When HfTiVSe6 in Cm (+3% uniaxial strain along [010], other dimensions held) is calculated with r2SCAN+D3(BJ), the calculated band gap Eg is 0.00 eV.

We ran MACE-MPA-0 (machine-learned potential) on AsSeO in No. 139 and found that its minimum optical phonon frequency ω_min at the Γ point (imaginary modes negative) is -212.4 cm⁻¹.

When the Pd-Pt compound PdPt₅ in No. 12 is calculated with r²SCAN, the volume is 15.2 Å3/atom.

When dicobalt boride in No. 70 is calculated with GGA-PBEsol, the volume is 8.4 Å3/atom. In experiments on Co2B (I4/mcm), the volume is 8.85 Å³/atom (diffraction).

When Hf4B2GeZn in P-6m2 (on the lattice of Hf4C2GeZn) is calculated with mBEEF, the average DOS within approximately ±0.2 eV of the Fermi level is 0.519 states/eV per atom.

When EuPd2Si2 in P4/nmm is calculated with GGA-PBEsol, the mass density is 8.050 g/cm³, the avg. NN distance rNN is 2.586 Å, the a is 4.201 Å, the cell length c is 9.840 Å and the mean distance between the europium site and the 18 closest atoms is 3.276 Å.

When the cesium tantalum bromide CsTaBr₃ in No. 194 is calculated with GGA-PBEsol (remark: doubtful: the k-mesh, or the interpolation on it, may be too coarse), the average DOS within approximately ±0.2 eV of the Fermi level is 0.339 states/eV per atom.

We ran LDA on the rubidium vanadium bromide RbVBr₃ in No. 194 (uniaxially strained by +1.5% along [11̄00], zero transverse strain) and found that its net spin moment is 0.60 μB per atom.